Calculated properties

GGA-PBEsol run on bismuth lead phosphide (BiPbP12) (P-1) finished: lattice constant a = 5.701 Å, lattice constant c = 7.023 Å, density = 5.097 g/cm³, mean distance to the nearest neighbour = 2.353 Å, shortest distance from Bi to its first shell of neighbours = 2.861 Å, longest distance from Bi to its first shell of neighbours = 2.871 Å
AM05 run on tungsten oxide (W3O8) (Cmmm), under biaxial strain of +0.75% in the (001) plane finished: volume = 11.6 Å³/atom
CHGNet 0.3.0 (machine-learned potential) run on ordered Mg0.75Cd0.125Zn0.125Se (Cmmm), under biaxial strain of -1% in the (100) plane finished: energy relative to the unstrained cell = 1.100 meV/atom, mean in-plane stress, positive in tension = -0.831 GPa
rev-vdW-DF2 run on Ge2VSbTe5 (P3m1), under biaxial strain of -0.8% in the (0001) plane finished: density of states within about 0.2 eV of the Fermi level = 0.446 states/eV per atom, spin polarisation near the Fermi level = 90.70 %, largest spin moment on one atom = 2.093 μB, energy relative to the unstrained cell = 0.989 meV/atom, mean in-plane stress, positive in tension = -0.667 GPa
PET-OMat-S (machine-learned potential) run on intermetallic MgYAuCd (F-43m) finished: longitudinal speed of sound in a polycrystal = 3.409 km/s, transverse speed of sound in a polycrystal = 1.567 km/s, elastic Debye temperature = 188.1 K
PET-OMat-S (machine-learned potential) run on intermetallic LaZn2 (P6/mmm), [1-100]–[0001] shear strain: +0.75% (remark: without LO-TO splitting) finished: highest zone-center phonon frequency = 159 cm-1
GGA-PBE run on bismuth telluride (Bi2Te3), two-dimensional structure finished: ionization energy = 5.44 eV
HSE run on LuScSi2O7 (C2) (remark: doubtful: the k-points may have missed a band edge, or a crossing of bands) finished: theoretical band gap = 6.69 eV
MACE-MPA-0 (machine-learned potential) run on ordered HgS0.5Se0.5 (R-3m) finished: lowest optical phonon at the zone centre (negative if imaginary) = -111.9 cm⁻¹
GGA-PBEsol run on Ni (Fm-3m) finished: elastic constant C44 = 153.4 GPa, largest spin moment on one atom = 0.659 μB, transverse speed of sound in a polycrystal = 3.436 km/s, elastic Debye temperature = 523.1 K; vs experimental value: C44 = 124.2 GPa (fcc), ordered moment = 0.62 μB (for Ni, neutron scattering), transverse speed of sound = 3 km/s (isotropic), Debye temperature = 472 K (single crystal, from elastic constants, from low-temperature single-crystal elastic constants)
GGA-PBE run on intermetallic Ni2ZnGa (Pmm2), +0.75% [001] uniaxial strain finished: longest distance from Ga to its first shell of neighbours = 2.991 Å, mean transverse strain = -0.340 %
vdW-DF-C09 run on CrBr3 (R-3), -1% biaxial strain in the (0001) plane (remark: doubtful) finished: mean electron effective mass = 1.74 m_e
SevenNet-0 (machine-learned potential) run on vanadium iron sulfide (V4FeS8) (F-43m) finished: longitudinal speed of sound in a polycrystal = 5.528 km/s, transverse speed of sound in a polycrystal = 2.948 km/s, elastic Debye temperature = 381.3 K
LDA run on La3Al (Pm-3m) finished: bulk modulus = 45 GPa
GGA-PBE run on ordered Ge0.875Sn0.125 (P3m1) finished: volume = 25.4 Å³/atom
GGA-PBE run on palladium nickel silicide (PdNiSi2) (Pmn21), under biaxial strain of -1.2% in the (010) plane finished: theoretical band gap = 0.00 eV